Benchmark for LiV2O5 (Pnma)

Volume
- expt.: 11.66 Å³/atom (diffraction)
- calculated, DFT (PBEsol): 11.66 Å³/atom
- calculated, r2SCAN meta-GGA: 11.7 Å³/atom
- calculated, CHGNet 0.3.0 (machine-learned potential): 12.23 Å³/atom
- calculated, r2SCAN+U: 11.57 Å³/atom